First-principles data

Calculations on Cs₂NaScH₆ (Fm-3m, #225) with r2SCAN+rVV10 yield a cell volume per atom of 18 Å³/atom.

Calculations on alpha-barium pentafluoroaluminate with r²SCAN yield a cell volume per atom of 13 Å³/atom. As measured, it has a volume of 13.55 Å³/atom (diffraction).

Calculations on InBi₃ (Im-3m, #229) with r²SCAN yield a cell volume per atom of 33 Å³/atom.

Calculations on SrYbPbH₂ (I4mm, #107) with r²SCAN yield a cell volume per atom of 21 Å³/atom.

Calculations on MgIrPt6 (Fm-3m) with r²SCAN yield a cell volume per atom of 15 Å³/atom.

With r²SCAN, we obtain for ZrNi₂Ir (P4/mmm, #123) a cell volume per atom of 14 Å³/atom.

Calculations on RhIrSn (Pnma, #62) with r²SCAN yield a cell volume per atom of 16 Å³/atom.

With r²SCAN, we obtain for Sm3TaO7 (Ama2) a cell volume per atom of 14 Å³/atom.

With r2SCAN+rVV10, we obtain for TlCu3Se2 (C2/m) a cell volume per atom of 19 Å³/atom.

With r2SCAN+rVV10, we obtain for aluminium oxybromide (Pca2₁, #29) a cell volume per atom of 20 Å³/atom.

Calculations on Na3TbTl4 (R32) with r²SCAN yield a cell volume per atom of 26 Å³/atom.

With r2SCAN+rVV10, we obtain for TeBr₂Cl₂ (I-42m, #121) a cell volume per atom of 33 Å³/atom.

With r²SCAN, we obtain for Li₃UO₄ (I4/mmm, #139) a cell volume per atom of 10 Å³/atom.

With r²SCAN, we obtain for YbAuAl (Pnma) a cell volume per atom of 21 Å³/atom.

Calculations on beta-LiAsSe₂ with r²SCAN yield a cell volume per atom of 23 Å³/atom. As measured, LiAsSe2 (Cc) has a volume of 21.74 Å³/atom (100 K, diffraction).

Calculations on Cs₂HfTe₃ (Cmcm, #63) with r2SCAN+rVV10 yield a cell volume per atom of 44 Å³/atom.

With r²SCAN, we obtain for SrInAsO (R3m, #160) a cell volume per atom of 24 Å³/atom.

Calculations on MgSeS (P2₁3, #198) with r2SCAN+rVV10 yield a cell volume per atom of 20 Å³/atom.

With r²SCAN, we obtain for Cd₂Re₂O₉ (P1, #1) a cell volume per atom of 15 Å³/atom.

Calculations on BeHI (P2₁/c, #14) with r2SCAN+rVV10 yield a cell volume per atom of 21 Å³/atom.

Calculations on Li15Cu8Si8 (R-3m) with r²SCAN yield a cell volume per atom of 12 Å³/atom.

With r2SCAN+rVV10, we obtain for RbZnSb (P6₃/mmc, #194) a cell volume per atom of 33 Å³/atom.

Calculations on ordered Hg₀.₅Zn₀.₅Te (I-42d, #122) with r2SCAN+rVV10 yield a cell volume per atom of 31 Å³/atom.

With r2SCAN+rVV10, we obtain for In₂Ge₃Se₂Cl₂ (P-3m1, #164) a cell volume per atom of 27 Å³/atom.

With r2SCAN+rVV10, we obtain for BiGeNbO6 (P312) a cell volume per atom of 13 Å³/atom.

With r²SCAN, we obtain for La₂ThO₄F₂ (P-3m1, #164) a cell volume per atom of 16 Å³/atom.

Calculations on LiHoAl₂ (Fm-3m, #225) with r²SCAN yield a cell volume per atom of 20 Å³/atom.

Calculations on SrTl4 (I4/m) with PBEsol yield a cell volume per atom of 29 Å³/atom.

With r2SCAN+rVV10, we obtain for Cs3As2Cl9 (P-3m1) a cell volume per atom of 29 Å³/atom.

Calculations on CaSnTe₂ (Pm, #6) with r2SCAN+rVV10 yield a cell volume per atom of 32 Å³/atom.

Calculations on sodium antimonate (P2/m, #10) with r²SCAN yield a cell volume per atom of 13 Å³/atom. Experiment gives NaSbO3 (R-3) a volume of 12.92 Å³/atom (diffraction).

With HSE06, we obtain for cubic perovskite lead metagermanate a cell volume per atom of 11 Å³/atom. In the lab, PbGeO3 (R-3) shows a volume of 17.08 Å³/atom (293 K, diffraction).